Calculations on As1 Fe1 Mn1 [P-62m] with PBEsol yield a net magnetic moment μ of 1.49 μB per atom.

With optB88-vdW, we obtain for Ag2 In1 O4 Sc1 [P-3m1] (-1% biaxial strain in the (0001) plane) a calculated minimum vertical band gap of 1.686 eV.

With PBE, we obtain for C3 Ge5 [Amm2] (at 15 GPa) a volume of 13.3 Å^3/atom.

Calculations on Ba1 Bi1 Sr1 [Imm2] (-2.4% biaxial strain in the (100) plane) with PET-OMat-S (machine-learned potential) yield an E_strain of 9.061 meV/atom and an avg. in-plane stress (+ = tension) of -1.452 GPa.

With Tersoff (force field), we obtain for ordered Ge0.75Si0.25 [R3m] (+3.6% shear strain between [0001] and [11-20]) a lowest optical phonon frequency at Γ (imaginary shown as negative) of 116.6 cm^-1.

Calculations on Bi2 Fe1 La1 O6 [R3] with LAK yield a largest local magnetic moment (spin contribution) of 4.122 Bohr magnetons.

With SevenNet-0 (machine-learned potential), we obtain for ordered Sn0.5Si0.5O2 [C2] a formation energy from the elements of -2.08 eV atom⁻¹.

Calculations on ordered GaP0.4As0.6 [R3m] with PBEsol yield an effective mass of electrons of 0.06 mₑ.

Calculations on Co3 Ni1 Si8 [Pm-3m] with AM05 yield a density of states N(E) averaged over approximately EF ± 0.4 eV of 0.291 states/eV per atom.

With r2SCAN, we obtain for C14 TiMn2 (on the lattice of HfMn2) a density of states N(E) averaged over approximately EF ± 0.4 eV of 1.266 states/eV per atom.

With GLLB-SC, we obtain for rocksalt calcium monoselenide a calculated minimum vertical band gap of 5.023 eV. Measurements on CaSe (Fm-3m) find a smallest direct gap of 4.9 eV (NaCl structure, 2 K, at X).

With PBEsol, we obtain for As2 Nb3 Sb2 Ta1 [Pmm2] a formation energy from the elements of -0.40 eV atom⁻¹.

With PW91, we obtain for AgAlO2 (silver aluminium oxide) [R-3m] an effective mass of electrons of 0.32 mₑ.

Calculations on Al1 Ga2 N2 Sb1 [P3m1] with TPSS yield a volume of 16.0 Å^3/atom.

Calculations on Al2 Nb1 O12 Pb4 Ta1 [I4/mmm] (on the lattice of Ba4Al2TaNbO12) with PBE yield a bulk modulus K of 138 GPa.

Calculations on CuPt-ordered GaAlAs2 [R3m] with GW (G₀W₀@PBE) yield a calculated E_gap of 1.48 eV.

With PBE, we obtain for Pt1 Rb2 S2 [Immm] (-3% biaxial strain in the (001) plane) a volume of 26.1 Å^3/atom. In the lab, unstrained Pt1 Rb2 S2 (Immm) shows a volume of 26.33 Å³/atom (diffraction).

With AM05, we obtain for C2 Ge1 Mn6 Zn1 [P4/mmm] (+1.5% uniaxial strain along [001], other dimensions held) a net magnetic moment μ of 0.79 μB per atom.

With r2SCAN, we obtain for ScGaO3 [P63/mmc] an effective mass of electrons of 0.39 mₑ.

With PBEsol, we obtain for ordered InP0.5As0.5 [F-43m] a volume of 26.6 Å^3/atom.

Calculations on TlSe [P63/mmc] (+1% biaxial strain in the (0001) plane) with PBEsol yield a density of states N(E) averaged over approximately EF ± 0.2 eV of 0.525 states/eV per atom and an average electron speed at the Fermi level of 5.564 10⁵ m/s.

Calculations on a sheet of CoCrS2Br2 with PBEsol+U yield a density of states N(E) averaged over approximately EF ± 0.2 eV of 0.283 states/eV per atom, a spin polarisation in the vicinity of the Fermi level of 95.47 % and a largest local magnetic moment (spin contribution) of 3.082 Bohr magnetons.

With PBE+D3, we obtain for F1 La1 Te1 [P4/nmm] a harmonic average of the effective mass of holes over crystal directions of 0.384 mₑ.

With SevenNet-l3i5+D3(BJ) (machine-learned potential), we obtain for hexagonal cadmium monosulfide a volume of 25.3 Å^3/atom. As measured, CdS (P63mc) has a volume of 25.12 Å³/atom (diffraction).

With SevenNet-0 (machine-learned potential), we obtain for HfZrTi2Si4 [Pm] (+2.4% biaxial strain in the (001) plane) a volume of 16.6 Å^3/atom.

With r2SCAN, we obtain for CaCdO2 [P4/mmm] a volume of 13.4 Å^3/atom.

Calculations on ordered W0.25Mo0.75O3 [Pm] (+1.5% uniaxial strain along [100]) with rVV10 yield an effective mass of electrons of 1.12 mₑ.

With r2SCAN, we obtain for Fe1 O6 Sr2 Ta1 [P4/mmm] (-0.8% uniaxial strain along [100]) a net magnetic moment μ of 0.47 μB per atom.

With GFN1-xTB (tight binding), we obtain for Mo6SnS8 Chevrel phase (+0.8% biaxial strain in the (10-10) plane) a calculated E_gap of 0.00 eV. Measurements on unstrained Mo6SnS8 (R-3) find a band gap of 0 eV (a metal, no gap).

With PET-OMat-S (machine-learned potential), we obtain for VN (vanadium(III) nitride) [P6_3/mmc] (remark: without LO-TO splitting) a top zone-centre optical mode of 671 cm^-1.

Calculations on wurtzite aluminium antimonide with SevenNet-0 (machine-learned potential) yield a Hill-averaged shear modulus GH of 17.52 GPa, a polycrystalline Young's modulus (Hill) of 47.10 GPa, a single-crystal elastic constant C11 of 74.06 GPa, a single-crystal elastic constant C12 of 39.95 GPa, a single-crystal elastic constant C13 of 36.03 GPa and a single-crystal elastic constant C33 of 79.92 GPa. Measurements on AlSb (F-43m) find a shear modulus of 32.5 GPa (isotropic average). Measurements on AlSb (zincblende, F-43m) find a Young's modulus of 79.4 GPa (isotropic polycrystal average).

Calculations on a 2D form of Cd1 H4 Mg1 O4 (+1% biaxial strain in its plane) with HSE06@PBE yield a calculated E_gap of 4.21 eV.